Within HSE, PbSbO$_{2}$I (Cmmm) is found to have a computed least direct gap of 2.71 eV. Measurements on PbSbO2I (alloy, I4/mmm) find a band gap of 2.48 eV (UV/Vis diffuse reflectance).